Calculated properties

Ru7Rh (Fm-3m); DFT-r2SCAN; electron-phonon coupling constant λ: 0.749; electrons' mean free path at 300 K: 5.589 nm
RbO2Cl (Cmcm), biaxial ε∥ = +1%, (001) plane; DFT-r2SCAN; longest distance from O to its first shell of neighbours: 1.574 Å; strain normal to the (001) plane: -0.750 %
Ti2V2CN (Imm2); DFT-PBEsol; phonon-limited resistivity at 300 K: 29.6 μΩ cm
KInC2O6 (R-3); vdW-DF2 (remark: doubtful); electron effective mass: 0.90 electron masses
Ag2SnGeBr6 (R3); PBEsol+D3(BJ) (remark: doubtful); hole mass (harmonic mean over directions): 3.087 m_e
Sc2AgIn (P4/mmm), pressurized to 1 GPa; DFT-HSE06; calculated band gap: 0.00 eV
C40 chromium disilicide, +4.5% [11-20] uniaxial strain, lateral dimensions fixed; MACE-MPA-0 (machine-learned potential); energy relative to the unstrained cell: 24.68 meV/atom; uniaxial stress, positive in tension: 14.00 GPa
Pd3CuZn2 (P4/mmm); DFT (LDA); formation energy: -0.45 eV per atom
Ca2HfS4 (I4/mmm); MACE-MPA-0 (machine-learned potential); lowest optical phonon at the zone centre (negative if imaginary): -93.56 cm⁻¹
Ga5AlN6 (P3m1); DFT-r2SCAN; static dielectric constant: 9.5
IrRh2Pt (I-4m2); SevenNet-0 (machine-learned potential); volume: 14.7 Å³ per atom
MgRh5 (P-62m); DFT (LDA); calculated band gap: 0.00 eV
VMo7 (P4/mmm); DFT-PBEsol; bulk modulus: 271 GPa
Tl2SCl6 (Fm-3m); PET-OMAD-S (machine-learned potential); formation energy: -0.60 eV per atom
In2AlPSb2 (P3m1); DFT-PBEsol; shear modulus (Hill average): 25.08 GPa; Young's modulus (Hill average): 64.83 GPa; elastic constant C11: 89.52 GPa; elastic constant C12: 35.38 GPa; elastic constant C13: 29.62 GPa; elastic constant C33: 99.92 GPa
HfV2Pd2 (Cmcm); DFT-r2SCAN; density: 10.54 g/cm³; mean distance to the nearest neighbour: 2.641 Å; lattice constant a: 4.430 Å; lattice constant b: 15.82 Å; lattice constant c: 4.437 Å; mean distance from V to its 8 nearest neighbours: 2.698 Å
HfSn3O8 (P-4m2), -1% uniaxial deformation along [001]; DD-r2SCANH; calculated smallest direct gap: 5.540 eV
Sr2Mg2ZnAg3Si4 (Cm); PET-MAD-S 1.6 (machine-learned potential); bulk modulus: 60 GPa
PtMn (P4/mmm), biaxial ε∥ = +0.75%, (110) plane; LDA (VWN); density of states within about 0.4 eV of the Fermi level: 0.627 states/eV per atom; largest spin moment on one atom: 3.571 μB; vs experimental value: unstrained PtMn (P4/mmm): ordered moment 4.3 μB (for Mn, atomically ordered)
Hf2ZnGa3 (R-3m); DFT-HSE06; density of states within about 0.2 eV of the Fermi level: 0.314 states/eV per atom
methane (CH4) (I-43m), pressurized to 1 GPa; DFT (LDA); calculated band gap: 7.63 eV
Ag3NbS4 (I-43m); DFT-HSE06; calculated band gap: 1.87 eV
Sr2ZrTiO6 (C2/m), +1.6% (001) biaxial strain, out-of-plane dimension fixed; r2SCAN+D3(BJ)-ATM; energy relative to the unstrained cell: 7.968 meV/atom; mean in-plane stress, positive in tension: 6.016 GPa
Au2In2TeSe3 (C2); DFT-PBEsol; hole mass (harmonic mean over directions): 0.664 m_e; shear modulus (Hill average): 11.83 GPa; Young's modulus (Hill average): 30.76 GPa; Poisson's ratio (Hill average): 0.300; longitudinal speed of sound in a polycrystal: 2.331 km/s
Ca4IrRhAg2N2 (I4/mmm); DFT-HSE06; density of states within about 0.4 eV of the Fermi level: 0.344 states/eV per atom; shear modulus (Hill average): 43.50 GPa; Young's modulus (Hill average): 110.4 GPa; highest zone-centre vibration of the computed cell: 837.2 cm⁻¹; energy of mixing from Ca2RhAgN and Ca2IrAgN in the P4/mmm structure: -3.648 meV/atom; Poisson's ratio (Hill average): 0.269
KNa4F5 (R-3m); PET-MAD-S 1.6 (machine-learned potential); lowest optical phonon at the zone centre (negative if imaginary): 81.51 cm⁻¹
YRuZnSi2 (I-4m2); DFT-PBEsol; bulk modulus: 139 GPa
LiBa2AgBi2 (P-6m2); revM06; calculated band gap: 1.67 eV
Ti3C (Cmmm); DFT-r2SCAN; density: 4.456 g/cm³; mean distance to the nearest neighbour: 2.089 Å; lattice constant a: 4.285 Å; lattice constant b: 8.933 Å; lattice constant c: 3.031 Å; mean distance from the C site to its 6 nearest neighbours: 2.095 Å
anticotunnite lithium sulphide, biaxial ε∥ = -1%, (100) plane; DFT-PBEsol (remark: without LO-TO splitting); highest zone-center phonon: 484 cm⁻¹; vs experimental value: unstrained Li2S (Fm-3m): highest zone-centre phonon 373 cm⁻¹ (powder, Raman spectroscopy)
YGaO2Se (P4mm); DFT-r2SCAN; lattice constant a: 3.764 Å; lattice constant c: 5.771 Å; density: 5.476 g/cm³; mean distance to the nearest neighbour: 2.124 Å; mean distance from Y to its 4 nearest neighbours: 2.265 Å
Ni3In2Ge (P6/mmm), lattice parameters set to Ni3In2Sn values; DFT-PBEsol; magnetic moment: 0.00 μB per atom